How well do first-principles methods describe Sc2RuIn (P4/mmm)?

Lattice constant c
- calculated, r2SCAN: 7.118 Å
- experiment: 7.052 Å (293 K, diffraction)

Volume
- calculated, r2SCAN+SOC: 19.36 Å³/atom
- calculated, PBE: 19.65 Å³/atom
- calculated, MS2: 19.2 Å³/atom
- calculated, PBEsol: 18.82 Å³/atom
- calculated, r2SCAN+rVV10: 19.1 Å³/atom
- calculated, r2SCAN: 19.33 Å³/atom
- calculated, BLYP: 20.58 Å³/atom
- calculated, PET-OMat-S (machine-learned potential): 19.59 Å³/atom
- calculated, PET-MAD-S 1.6 (machine-learned potential): 19.21 Å³/atom
- calculated, PET-OMAD-S (machine-learned potential): 18.7 Å³/atom
- calculated, mBEEF: 19.37 Å³/atom
- calculated, HSE06: 19.21 Å³/atom
- calculated, LDA+SOC: 18.25 Å³/atom
- calculated, SG4: 18.93 Å³/atom
- experiment: 19.23 Å³/atom (293 K, diffraction)

Lattice constant a
- calculated, r2SCAN: 3.297 Å
- experiment: 3.303 Å (293 K, diffraction)